{"formula": "HfThCl8", "sg": "I-4m2", "case": "+1.5% biaxial strain in the (110) plane", "xc": "HSE06 hybrid DFT", "computed energy band gap [eV]": 4.66}
{"formula": "Ta2WV2C5", "sg": "P3m1", "xc": "PET-OMat-S (machine-learned potential)", "Voigt–Reuss–Hill shear modulus [GPa]": 152.1, "Hill Young's modulus E_H [GPa]": 391.3, "c11 [GPa]": 520.5, "c12 [GPa]": 173.9, "c13 [GPa]": 168.3, "c33 [GPa]": 702.9}
{"formula": "SrCuH3", "sg": "Cmc2_1", "case": "under 2.5 GPa", "xc": "r2SCAN meta-GGA", "remark": "without LO-TO splitting", "highest-frequency Γ mode without LO–TO splitting [cm-1]": 1608}
{"formula": "BaRaSe2", "sg": "Pmmm", "case": "3/3 superlattice", "xc": "GAM", "average high-frequency dielectric constant": 4.911, "directionally averaged long-wavelength refractive index": 2.216}
{"formula": "Co2Al2Si", "sg": "P-3m1", "xc": "HSE06 hybrid DFT", "bulk modulus B [GPa]": 180}
{"formula": "InAl2B2N5", "sg": "Imm2", "xc": "DFT (PBEsol)", "low-frequency dielectric constant": 13.6}
{"formula": "Ca2CuZn3", "sg": "R-3m", "xc": "DFT (PBEsol)", "lowest q = 0 optical phonon frequency ν_opt (minus sign if imaginary) [cm-1]": 103.8, "phonon contribution to the basal-plane electrical resistivity at room temperature [μΩ·cm]": 14.53, "c-axis resistivity due to electron-phonon scattering at room temperature [μΩ·cm]": 17.37, "electron-phonon coupling constant λ": 0.399, "electron mean free path at room temperature [nm]": 7.804}
{"formula": "ordered Sn0.25Si0.75", "sg": "P-4m2", "case": "+1.5% strain applied along the [100] axis", "xc": "GFN1-xTB (tight binding)", "strain energy per atom [meV atom⁻¹]": 1.375, "uniaxial stress (+ tensile, − compressive) [GPa]": 1.250}
{"formula": "BaZn2GaSn", "sg": "I4mm", "xc": "r2SCAN+SOC", "N(E) within ~0.2 eV of E_F [states/eV per atom]": 0.321}
{"formula": "InGa3AsSb3", "sg": "R3m", "case": "-1.5% biaxial strain in the (0001) plane", "xc": "HSE06 hybrid DFT", "computed energy band gap [eV]": 0.00}
{"formula": "LuZrZn6", "sg": "P-6m2", "xc": "OFR2", "N(E) within ~0.2 eV of E_F [states/eV per atom]": 0.408}
{"formula": "CO2", "sg": "P4_2/mnm", "case": "under 2 GPa", "lab value": "CO2 (Pa-3) at ambient pressure: volume = 14.82 Å³/atom (150 K, diffraction)", "xc": "SevenNet-0+D3(BJ) (machine-learned potential)", "remark": "doubtful: it relaxed to a cell whose proportions differ from the given one's by over 8%", "average volume per atom [Å³ per atom]": 12.8}
{"formula": "La3CoSn", "sg": "Pm-3m", "case": "(111) biaxial strain, ε = -1.6%", "xc": "HSE06 hybrid DFT", "N(E) within ~0.2 eV of E_F [states/eV per atom]": 0.586, "strain energy per atom [meV atom⁻¹]": 5.478, "mean in-plane stress (negative in compression) [GPa]": -1.917}
{"formula": "Sc3TiN4", "sg": "Cmmm", "xc": "MS1", "N(E) within ~0.2 eV of E_F [states/eV per atom]": 0.178}
{"formula": "Ga", "sg": "P-1", "lab value": "Ga (Cmce): band gap = 0 eV (a metal, no gap)", "xc": "WC", "computed energy band gap [eV]": 0.00}
{"formula": "Au2Ga", "sg": "P6_3/mmc", "xc": "AM05", "N(E) within ~0.2 eV of E_F [states/eV per atom]": 0.303}